When monoclinic Mn2P2O7 (manganese(II) pyrophosphate) (P21/c) is calculated with GGA-PBEsol, the atomic volume is 11.3 A^3/atom. In the lab, Mn2P2O7 (C2/m) shows a volume of 11.45 Å³/atom (diffraction).

When orthorhombic Mn3Ir4Ga (Pmmm) is calculated with HSE06 hybrid DFT, the computed Eg is 0.00 eV.

When W2Ti2S5Se3 (P3m1) is calculated with r2SCAN+rVV10, the computed Eg is 0.00 eV.

We ran r2SCAN meta-GGA on TiCuB (R-3m) and found that its E_form is -0.44 eV atom⁻¹.